Simulation summary

LDA gives Li3NbO4 (space group I4/mmm) (-0.75% biaxial strain in the (110) plane) a V/N of 8.4 Å³/atom. Measurements on unstrained Li3NbO4 (C2/m) find a volume of 9.48 Å³/atom (300 K, diffraction).
rVV10 gives monoclinic HfSe<sub>2</sub>IBr (space group C2) an E<sub>f</sub> of -1.09 eV per atom.
optB88-vdW predicts that cubic Cu<sub>3</sub>SbS<sub>4</sub> (space group P-43m) has a ν<sub>VRH</sub> of 0.377, a longitudinal acoustic velocity (polycrystalline average) of 4.531 km s⁻¹, a transverse wave speed c<sub>T</sub> in a polycrystalline solid of 2.012 km s⁻¹ and a Debye temperature Θ<sub>D</sub> from the average sound velocity of 246.9 K.
r²SCAN predicts that tetragonal LaAg<sub>2</sub>Si<sub>2</sub> (space group I4/mmm) has a V/N of 19.8 Å³/atom. In the lab, it shows a volume of 19.63 Å³/atom (diffraction).
GGA-PBEsol predicts that orthorhombic Zn<sub>3</sub>STe<sub>2</sub> (space group Imm2) has a Debye temperature Θ<sub>D</sub> from the average sound velocity of 254.8 K.
GGA-PBEsol predicts that In2GaAl2As5 (space group R3m) (at 1 GPa) has a V/N of 24.5 Å³/atom.
HSEsol gives trigonal K₂ThBr₆ (space group P3̄1m) (under uniaxial strain of +1% in the [112̄0] direction) a computed lowest direct band-gap energy E<sub>dir</sub> of 5.559 eV.
GGA-PBEsol gives trigonal La<sub>2</sub>YO<sub>3</sub> (space group P-3m1) (+1.2% (0001) biaxial strain) a density of states N(E) averaged over approximately E<sub>F</sub> ± 0.2 eV of 0.438 states/eV per atom, an energy relative to the unstrained structure of 2.527 meV/atom and an average in-plane stress (tensile positive) of 2.292 GPa.
WC predicts that Sr2CdSi (space group Amm2) (on the lattice of Sr2InSi) has a density of states N(E) averaged over approximately E<sub>F</sub> ± 0.2 eV of 0.714 states/eV per atom and a mean carrier speed at the Fermi energy of 2.314 10⁵ m/s.
r²SCAN+rVV10 gives monoclinic BiSb<sub>3</sub>SeTe<sub>5</sub> (space group Cm) a lowest zone-center optical phonon frequency (negative if imaginary) of 34.87 cm^-1.
PET-OMat-S (machine-learned potential) gives tetragonal Cs<sub>2</sub>FeGeTe<sub>4</sub> (space group I-42m) a V/N of 39.5 Å³/atom.
r²SCAN predicts that monoclinic Ca<sub>7</sub>MgSeSTe<sub>6</sub> (space group Pm) has an average high-frequency dielectric constant of 4.449 and an orientationally averaged refractive index in the long-wavelength limit of 2.109.
PET-MAD-S 1.6 (machine-learned potential) predicts that orthorhombic TaVN<sub>2</sub> (space group Pmn2<sub>1</sub>) has a V/N of 11.7 Å³/atom.
GGA-PBEsol gives Y2Rh3Al (space group R-3m) an E<sub>f</sub> of -0.89 eV per atom.
HSE predicts that tetragonal ScAgCr<sub>2</sub>O<sub>8</sub> (space group I-4m2) has a conduction-band effective mass of 1.25 m_e.
PET-MAD-S 1.6 (machine-learned potential) gives tetragonal Sc<sub>5</sub>Y<sub>3</sub>N<sub>8</sub> (space group P4mm) a V/N of 12.7 Å³/atom.
GGA-PBEsol gives triclinic InGa<sub>3</sub>S<sub>4</sub>Te<sub>2</sub> (space group P1) a static ε<sub>r</sub> of 12.3.
r²SCAN predicts that VAlB (space group Cmcm) has a density of states N(E) averaged over approximately E<sub>F</sub> ± 0.2 eV of 0.571 states/eV per atom, an intraband plasma frequency ω<sub>p</sub> (isotropic average) of 4.028 eV and a ⟨ρλ⟩ (orientational average) of 12.34 10⁻¹⁶ Ω m².
MACE-MPA-0 (machine-learned potential) predicts that cubic Li<sub>12</sub>Bi<sub>3</sub>Sb (space group Pm-3m) has an E<sub>f</sub> of -0.56 eV per atom.
HSE06+D3(BJ) predicts that rhombohedral Zr<sub>3</sub>TiS<sub>8</sub> (space group R-3m) (at 4 gigapascals) has a computed E<sub>gap</sub> of 0.73 eV.
r²SCAN gives tetragonal TaTi<sub>2</sub>Mo<sub>3</sub> (space group P4/mmm) an E<sub>f</sub> of -0.06 eV per atom.
r²SCAN+rVV10 gives rhombohedral HfOHI (space group R-3m) a harmonic mean of the directional hole effective masses of 0.501 m_e.
r²SCAN gives monoclinic Mg<sub>6</sub>IrRh<sub>2</sub>Cu<sub>3</sub> (space group C2/m) a lowest zone-center optical phonon frequency (negative if imaginary) of 53.69 cm^-1.
HSE predicts that tetragonal NbWMo<sub>2</sub> (space group P4/mmm) has a Debye temperature Θ<sub>D</sub> from the average sound velocity of 418.9 K.